| compound | symmetry | case | theory | remark | highest spin magnetic moment among all atomic sites [μB] | observed |
|---|---|---|---|---|---|---|
| orthorhombic copper zinc tin sulphide (Cu2ZnSnS4) | No. 31 | I replacing S (I(S)) (site 3 of 3), 1 out of 16 | PBEsol | - | 0.115 | - |
| Bi2Se2Te | - | P replacing Se (P(Se)) (6-fold site) in a sheet, 1 out of 14 | r²SCAN+rVV10 | - | 0.239 | - |
| CaRuO3 | R-3c | - | HSE06 | doubtful | 1.294 | - |
| Na2Te3Mo3O16 | C2 | neutral Na interstitial, 24-atom cell | HSE06 | doubtful: the result may have an error that comes from the set-up or the analysis | 0.450 | - |
| monoclinic Pb2RuLiO6 | No. 14 | - | HISS | - | 1.672 | - |
| monoclinic Ti2V2O7 | No. 12 | - | r²SCAN+rVV10 | - | 1.626 | - |
| AlN | F-43m | Mo substituting for Al, 1 in 16 | r2SCAN | doubtful: differences from other cells or methods may come from unequal k-meshes, smearings or other settings | 1.507 | - |
| tetragonal Co7Mn3 | No. 123 | (101) slab, thickness t = 7.2 Å | HSE06 | not the ground state | 4.092 | - |
| rhombohedral WCoMg2O6 | No. 146 | - | OFR2 | - | 2.577 | - |
| monoclinic caesium uranyl chloride (Cs2UO2Cl4) | No. 12 | N replacing O (N(O)), 12.5% N substitution | PBEsol | doubtful: differences from other cells or methods may come from unequal k-meshes, smearings or other settings | 0.317 | - |
| rubidium hexafluororuthenate(V) (RbRuF6) | - | slab model of the (11-20) surface, roughly 8 angstroms thick | r2SCAN | - | 1.823 | - |
| monoclinic Ni3Se4O10Cl2 | No. 12 | - | N12 | not the ground state | 1.506 | - |
| monoclinic GdO2 | No. 12 | (010) slab, thickness t = 5.8 Å | r2SCAN | - | 6.919 | - |
| triclinic CuMg2TeO6 | No. 1 | - | r²SCAN-L | - | 0.642 | - |
| Mn2Cr3AlSe8 | R-3m | - | r²SCAN+rVV10 | - | 4.355 | - |
| rhombohedral CrAg2Br6 | No. 148 | 2D sheet, N = 2 layers | HSEsol | doubtful: the run may have ended in a false, metastable or unconverged electronic or spin state | 3.074 | - |
| Cr2InCl6 | P-31m | (11-20) surface, 12.4 Å film | HISS | - | 3.573 | - |
| monoclinic Al2FeLiO6 | No. 12 | (010) slab, thickness t = 8.4 Å | HSE06 | not the ground state | 2.829 | - |
| clinopyroxene cobalt metagermanate | - | - | r2SCAN | doubtful: the cell isn't fully relaxed | 2.654 | ordered moment = 2.86 μB (single crystal, for Co, 3 K, single-crystal neutron diffraction) |
| cubic NiSrK2N6O12 | No. 202 | - | TASK | - | 1.492 | - |
| alpha-neodymium metaborate | - | - | PBEsol | - | 2.894 | - |
| langasite-type Fe3Sr3Si2SbO14 | - | - | BEEF-vdW | not the ground state | 3.950 | ordered moment = 4.31 μB (for Fe, 1.8 K, neutron powder diffraction) |
| MnSeO4 | Pnma | - | MS2 | not the ground state | 4.575 | ordered moment = 4.95 μB (β, ZnSO4 type, for Mn, 5 K, neutron diffraction) |
| TlCrC2O6 | R-3 | - | PBEsol | - | 2.516 | - |
| TlMnCl3 | Pnma | (001) surface, 7.2 Å film | EV93 | - | 4.504 | - |
| monoclinic potassium tetrachloridoferrate(III) (KFeCl4) | No. 14 | - | HSEsol | - | 4.012 | - |
| orthorhombic Co3Ir3WTa | No. 38 | - | vdW-DF-cx | - | 0.003 | - |
| NiTa2O6 | P42/mnm | - | PBEsol | - | 1.538 | ordered moment = 1.93 μB (tri-rutile, for Ni, 2 K, neutron powder diffraction) |
| tetragonal FeCd4OSe4 | No. 82 | - | HISS | - | 3.600 | - |
| tetragonal NiCs2Cl5 | No. 107 | (100) slab, thickness t = 10.8 Å | HISS | - | 1.077 | - |
| rhombohedral holmium oxide fluoride | - | - | r2SCAN | - | 3.936 | - |
| orthorhombic Mn2CrSrF8 | No. 65 | - | r²SCAN+rVV10 | not the ground state | 4.430 | - |